DFT results

compound	symmetry	method	remark	isotropic aggregate VP [km s⁻¹]	polycrystalline transverse sound velocity [km s⁻¹]	elastic Debye temperature θD [K]	measured
Ag4 Al1 In3 Sc4	Imm2	PBEsol	doubtful: it relaxed to a cell whose proportions differ from the given one's by over 8%	4.578	2.514	308.8	-
Be1 Mg1 O2	Cm	PBEsol	-	8.750	4.399	700.3	-
Li2 S1 Se5 V2	P1	PBEsol	doubtful: it relaxed to a cell whose proportions differ from the given one's by over 8%	2.640	1.173	137.5	-
Au4 In1 La1	F-43m	PBEsol	-	3.277	1.337	164.5	-
Cu1 Ti3	Pm-3n	PBEsol	-	6.073	3.220	434.9	-
Cu5 Ni1 Pt2	I4/mmm	PBEsol	-	4.795	2.315	336.5	-
Ge1 Hf1 Ti1	Ima2	PBEsol	-	5.318	3.195	406.3	-
Ga2 In1 Si3 Sr6	C2	PBEsol	-	4.311	2.606	278.2	-
Fe4 Mg1 Zr1	F-43m	EAM (force field)	-	6.727	3.627	499.9	-
Ir5 Rh1 Si4	C2/m	PBEsol	-	5.402	2.825	390.9	-
Al2 As1 Sb1	Pmm2	r2SCAN	-	5.358	3.078	343.4	-
Ca2 Cu1 Ni2	Immm	PBEsol	-	4.910	2.645	336.9	-
Ag2 Br1 Cl5 Na4	Cmmm	PBEsol	-	3.802	1.933	230.9	-
Zn4Se2STe	Cm	PBEsol	-	4.340	2.289	268.4	-
MgZrPdAg	F-43m	SevenNet-0 (machine-learned potential)	-	4.306	1.690	215.9	-
NaCl-type YS	-	PET-OMAD-S (machine-learned potential)	-	5.518	2.870	350.5	longitudinal speed of sound 5.79 km/s (from the elastic constants, on a single crystal), transverse speed of sound 3.18 km/s (from the elastic constants, on a single crystal), Debye temperature 370 K (from elastic constants, calculated from measured sound velocities, sound velocity)
Mo1 Pt1 Ti1 V1	F-43m	MACE-MPA-0 (machine-learned potential)	-	5.520	2.664	362.1	-
Al3 As1 B1 P3	Pm	PBEsol	-	7.450	4.220	527.5	-
HfPt2	Cmcm	PBEsol	-	3.826	1.605	211.4	-
Mg2Sb2SeS3I2	Cm	PBEsol	-	3.852	2.246	254.1	-
Al1 Ga3 Ru4	Im-3m	LDA	-	6.199	3.291	465.4	-
Al1 As2 Ga1 In3 Sb3	Cm	MACE-MPA-0+D3(BJ) (machine-learned potential)	-	3.869	1.990	214.5	-
Au1 Ca1 Pt1 Sr1	F-43m	PET-MAD-S 1.6 (machine-learned potential)	-	3.107	1.586	183.2	-
half-Heusler NaCdAs	-	SOGGA	-	3.979	2.261	264.0	-